Calculated properties

[r2SCAN+U] ZrTiVO6 (Pna21): density = 5.05 g/cm^3, energy relative to the most stable decomposition products = 22 meV per atom
[r2SCAN meta-GGA] La7Zr5Os3O28 (R-3m): noncollinear stabilization energy relative to the most stable collinear configuration = 0.0 meV per magnetic atom, energy gain of noncollinear order at fixed geometry = 22.2 meV per magnetic atom, noncoplanar stabilization energy relative to the most stable coplanar or collinear spin configuration = 0.0 meV per magnetic atom, E(trial's own order) − E(lowest order found, collinear or not) = 0.0 meV per magnetic atom, net magnetisation per magnetic atom with non-collinear spins allowed = 0.00 μB, net magnetization after relaxing the spin orientations = 0.00 T
[r2SCAN meta-GGA] PaOs3B (10-11) (P-6m2): E_surf = 1.88 J/m^2
[r2SCAN+rVV10] Mg2CrBi (Cmcm): formation energy per atom = -0.12 eV/atom
[r2SCAN meta-GGA] PtHfIrO6 (P312): density = 10.92 g/cm^3, energy relative to the most stable decomposition products = 193 meV per atom, cohesive energy of the solid = 5.62 eV/atom, electronic DOS g(EF) = 0.08 per eV per atom
[r2SCAN meta-GGA] Zn2Ti3O8 (P21): density = 3.46 g/cm^3, energy relative to the most stable decomposition products = 164 meV per atom, cohesive energy of the solid = 5.71 eV/atom [measured: ZnTi1.5O4 (alloy, spinel, Fd-3m): density 4.52 g/cm³ (X-ray density)]
[r2SCAN+U] LiMnO2 (Pmmn): formation energy per atom = -2.17 eV/atom [measured: formation enthalpy -839.4 kJ/mol, or -2.175 eV/atom (powder, 300 K)]
[r2SCAN meta-GGA] Al4CON2 (Pmn21): formation energy per atom = -1.52 eV/atom